Calculated properties

Within Slack's formula on r2SCAN's elastic constants, ZnBeO2 in Pna2_1 is found to have a lattice thermal conductivity estimated with the Slack equation at room temperature of 9.29 W/m-K. Within r2SCAN, MgSn2O5 in Cmcm is found to have a largest eigenvalue of κ_lat (r2SCAN, phonon BTE, T = 300 K) of 11.81 W/m-K. Bi2FeGaO6 in R3 was studied in HSE06, on the structure from r2SCAN+U, where its ε_∞ equals 5.72. Within r2SCAN, BaCrO4 in Pnma is found to have a calculated energy gap of 3.24 eV. Experiment gives BaCrO4 (Pnma) a band gap of 2.6 eV. Within PBEsol, α2-trititanium aluminide is found to have a shear modulus of 63 GPa and a modulus of elasticity of 162 GPa. In the lab, it shows a shear modulus of 59 GPa and a Young's modulus of 145 GPa (α2). the (100) BiAl2Se4 surface in P4/nnc was studied in r2SCAN+rVV10, where its IP equals 6.25 eV. Cu2MgSiTe3S in Cm was studied in r2SCAN with independent particles and HSE06's gap, where its spread of the absorption onset energy E_onset between polarisations equals 0.13 eV, its high-frequency dielectric constant ε_∞ in the independent-particle approximation equals 8.01, its photovoltaic efficiency limit for an absorber thickness of 30 nm equals 8.4 % and its optical absorption coefficient α at 589 nm equals 3.04 per μm. titanium silicon carbide MAX phase was studied in r2SCAN, where its highest zone-centre vibrational wavenumber excluding the longitudinal-optical (LO) shift equals 683 cm^-1. In the lab, it shows a highest zone-centre phonon of 673 cm⁻¹ (Raman).